## ScAg3As2O8 (C2/m)
r²SCAN results
formation enthalpy: -1.48 eV/atom

## tetragonal Ni$_{4}$Pt (I4/m, No. 87), -3% uniaxial strain parallel to [110]
PBEsol results
atomic volume: 11.3 Å³/atom

## K3RbGe2As4 (Cm), +2% uniaxial strain along [100]
PBEsol results
atomic volume: 31.3 Å³/atom

## hexagonal In$_{3}$RhSc$_{3}$Si$_{2}$ (P$\bar{6}$2m, No. 189)
BEEF-vdW results
atomic volume: 19.8 Å³/atom

## beta-HgS, -1% uniaxial strain parallel to [001]
HSE06 results
atomic volume: 26.0 Å³/atom
observed: unstrained HgS (F-43m): volume = 25.05 Å³/atom (diffraction)

## Cd4MgSe5 (R-3m)
PBEsol results
lowest ω$_{opt}$(Γ) (< 0 if imaginary): -35.81 cm-1

## TaW2Ti (C2/m)
EAM (force field) results
bulk modulus B: 211 GPa

## monoclinic ordered BeSnP$_{1.5}$As$_{0.5}$ (C2, No. 5), -2.4% (001) biaxial strain
DD-r2SCANH results
calculated band gap: 1.40 eV

## NaCuC2 (P4/mmm), +1% biaxial strain in the (110) plane
r²SCAN results
remark: doubtful
static dielectric constant κ: 6.4

## tetragonal AlPS$_{4}$ (I$\bar{4}$, No. 82)
PET-OMAD-S (machine-learned potential) results
elastic stiffness c44: 26.06 GPa
Poisson's ratio (Hill): 0.231
longitudinal sound speed in the polycrystalline material: 4.373 km s⁻¹
S-wave velocity of the polycrystalline material: 2.585 km s⁻¹
elastic Debye temperature θ$_{D}$: 304.3 K

## MoPdNi2Ge2 (P4mm), -1.5% uniaxial strain along [001], other dimensions held
r²SCAN results
lowest ω$_{opt}$(Γ) (< 0 if imaginary): 101.5 cm-1

## orthorhombic RuHf$_{2}$N$_{3}$ (Immm, No. 71)
PBEsol results
atomic volume: 10.9 Å³/atom

## WGeSi (Cmmm)
HSE06 results
atomic volume: 14.2 Å³/atom

## Ga4AlSb2As3 (R3m)
HSE06 results
calculated band gap: 0.21 eV

## GaOF (R3m), at 6 GPa
GLLB-SC results
calculated E$_{g}$^dir: 6.543 eV

## rhombohedral ordered Cd$_{0.8}$Zn$_{0.2}$S$_{0.2}$Te$_{0.8}$ (R3m, No. 160)
PBEsol results
elastic stiffness c33: 78.03 GPa
elastic stiffness c44: 13.68 GPa
Poisson's ratio (Hill): 0.342
longitudinal sound speed in the polycrystalline material: 3.417 km s⁻¹
S-wave velocity of the polycrystalline material: 1.674 km s⁻¹
elastic Debye temperature θ$_{D}$: 178.4 K

## orthorhombic AgSr$_{2}$ (Pnnm, No. 58)
r²SCAN results
mean density of states in a window of roughly ±0.2 eV centred on E$_{F}$: 0.685 states/eV per atom

## wurtzite BN, +1.2% uniaxial strain parallel to [1$\bar{1}$00]
B3LYP results
calculated E$_{g}$^dir: 10.21 eV
observed: BN (hexagonal (h-BN), P63/mmc): smallest direct gap = 6.4 eV (film, 300 K, photocurrent spectroscopy)

## Ca2Nb2O7 (C2/m)
CAM-B3LYP results
calculated E$_{g}$^dir: 9.041 eV

## Sn2Si (C2/m)
PET-MAD-S 1.6 (machine-learned potential) results
atomic volume: 29.5 Å³/atom

## rock-salt InSe (Fm-3m), +2.25% biaxial strain in the (001) plane
optB88-vdW results
mean density of states in a window of roughly ±0.2 eV centred on E$_{F}$: 0.505 states/eV per atom
average Fermi velocity: 7.843 10⁵ m/s

## rhombohedral NbTi$_{2}$Se$_{6}$ (R$\bar{3}$, No. 148)
HSE06+D3(BJ) results
atomic volume: 20.0 Å³/atom

## monoclinic Sc$_{2}$Si$_{2}$Se$_{7}$ (C2/m, No. 12)
SCAN+rVV10 results
formation enthalpy: -0.90 eV/atom

## Ru (Cmcm)
HSE06 results
atomic volume: 13.2 Å³/atom
observed: Ru (P63/mmc): volume = 13.55 Å³/atom (diffraction)

## orthorhombic In$_{6}$P$_{3}$As$_{2}$Sb (Pmm2, No. 25)
PBEsol results
VRH shear modulus G: 26.85 GPa
E$_{Hill}$: 69.77 GPa
Poisson's ratio (Hill): 0.299
empirically predicted hardness H$_{V}$: 4.055 GPa
longitudinal sound speed in the polycrystalline material: 4.222 km s⁻¹
S-wave velocity of the polycrystalline material: 2.261 km s⁻¹

## rhombohedral Zn$_{7}$Se$_{6}$Te (R3m, No. 160)
PBEsol results
calculated band gap: 0.39 eV

## chalcopyrite CdGeP2 (I-42d), -1.5% uniaxial strain along [001]
HSE06 results
calculated E$_{g}$^dir: 1.673 eV
strain energy: 0.969 meV atom⁻¹
longitudinal stress in uniaxial tension (+) or compression (−): -0.901 GPa
observed: unstrained CdGeP2 (I-42d): band gap = 1.8 eV

## cubic CdPtNbLi (F$\bar{4}$3m, No. 216)
PET-OMat-S (machine-learned potential) results
atomic volume: 16.4 Å³/atom

## monoclinic Nb$_{2}$CaO$_{6}$ (C2/m, No. 12), +1% (001) biaxial strain
MACE-MPA-0 (machine-learned potential) results
atomic volume: 14.5 Å³/atom
observed: unstrained Nb2CaO6 (Pbcn): volume = 12.41 Å³/atom (diffraction)

## orthorhombic AgRbH$_{2}$Cl$_{4}$ (I222, No. 23), in the unit cell of RbAgH$_{2}$Br$_{4}$
PBEsol results
remark: without LO-TO splitting
ω$_{max}$(Γ): 888 cm-1

## monoclinic GaAlCa$_{2}$O$_{5}$ (Cm, No. 8)
r²SCAN results
formation enthalpy: -2.95 eV/atom

## CsK2RbAu2P2 (Pm), (001)-plane biaxial strain: +2%, cell clamped out of plane
HSE06 results
lowest ω$_{opt}$(Γ) (< 0 if imaginary): 25.01 cm-1